We ran PET-OMAD-S (machine-learned potential) on orthorhombic Ta₂O₅ [#65] (at a pressure of 1.5 GPa) and found that its mean atomic volume is 14 Å³ per atom. In the lab, Ta2O5 (Pmmm) at ambient pressure shows a volume of 12.73 Å³/atom (diffraction). When tetragonal Hf₂Zr₃TaCu₂ [#107] is calculated with DFT (PBEsol), the mean atomic volume is 19 Å³ per atom. When trigonal ordered Mg₀.₇₅Zn₀.₂₅O [#156] ((0001) biaxial strain, ε = -0.75%) is calculated with DFT-LDA, the mean atomic volume is 12 Å³ per atom. We ran optB88-vdW on 1T-PtS₂ ((10-10) biaxial strain, ε = +3%) and found that its mean atomic volume is 20 Å³ per atom. Experiment gives unstrained PtS2 (P-3m1) a volume of 18.26 Å³/atom (diffraction). We ran HSEsol on CSi3 [Pmmn] and found that its mean atomic volume is 15 Å³ per atom. We ran HISS+SOC on monoclinic Au₂SnS₃ [#9] and found that its mean atomic volume is 25 Å³ per atom. When cubic RuPt₃ [#221] is calculated with PET-OMAD-S (machine-learned potential), the mean atomic volume is 15 Å³ per atom. When trigonal Cd₃Be₃S₂Se₄ [#156] is calculated with HSE06 hybrid DFT, the mean atomic volume is 22 Å³ per atom. When ZrS2 [C2/m] is calculated with PET-OMAD-S (machine-learned potential), the mean atomic volume is 22 Å³ per atom. We ran HISS on trigonal ScLaPt₂Al₂ [#164] and found that its mean atomic volume is 20 Å³ per atom. We ran r2SCAN meta-GGA on tetragonal ZnSiN₂ [#122] and found that its mean atomic volume is 10 Å³ per atom. When niggliite (PtSn) ((0001) biaxial strain, ε = +1.5%) is calculated with PET-OMat-S (machine-learned potential), the mean atomic volume is 21 Å³ per atom. In experiments on unstrained PtSn (P63/mmc), the volume is 19.78 Å³/atom (diffraction). When orthorhombic Ti₃WRu₄ [#47] is calculated with r2SCAN+SOC, the mean atomic volume is 15 Å³ per atom. We ran r2SCAN meta-GGA on monoclinic Ta₂WO₈ [#8] ((001) biaxial strain, ε = +2.25%) and found that its mean atomic volume is 14 Å³ per atom. When HfTa2Pt2S10 [C2/m] (-0.75% biaxial strain in the (100) plane) is calculated with HSE06+D3(BJ), the mean atomic volume is 19 Å³ per atom. We ran DFT-LDA on trigonal CsLiHgF₆ [#149] and found that its mean atomic volume is 17 Å³ per atom.